Calculated properties

Calculations on Mg₅Zn₂O₇ in C2/m with r²SCAN yield an effective mass of electrons of 0.34 m_e.
Calculations on ScCu₂GaO₄ in P-3m1 (+1.6% axial strain in the [0001] direction) with GGA-PBEsol yield a strain energy per atom of 3.297 meV atom⁻¹ and an applied uniaxial stress (σ > 0 for tension) of 5.721 GPa.
With r²SCAN, we obtain for bcc indium an atomic volume of 26.6 Å³/atom. In experiments on In (I4/mmm), the volume is 26.14 Å³/atom (diffraction).
With GGA-PBE, we obtain for WO3 in Pm-3m (remark: without LO-TO splitting) a top zone-centre optical mode of 550 cm-1.
With PET-OMat-S+D3(BJ) (machine-learned potential), we obtain for CuGaW₂O₈ in P2 (biaxially strained by +1.5% in the (010) plane, cell otherwise fixed) a strain energy per atom of 5.527 meV atom⁻¹ and a ⟨σ∥⟩ (tension positive) of 5.189 GPa.
With r²SCAN, we obtain for Tl₃CeF₆ in Fm-3m a D(E) averaged from about 0.2 eV below to about 0.2 eV above EF of 0.393 states/eV per atom, a degree of spin polarisation around EF of 67.43 % and a highest spin moment of any atom of 0.775 μ_B.
Calculations on CdSn4S5 in I4/mmm (+1.5% biaxial strain in the (001) plane) with MACE-MPA-0 (machine-learned potential) yield a strain energy per atom of 3.227 meV atom⁻¹ and a ⟨σ∥⟩ (tension positive) of 1.307 GPa.
With GGA-PBE, we obtain for MgZn4O5 in R-3m a Hill shear modulus of 67.54 GPa, a Young's modulus (Voigt–Reuss–Hill average) of 178.0 GPa, a c11 of 271.0 GPa, a c12 of 115.3 GPa, a c13 of 102.1 GPa and a c33 of 284.5 GPa.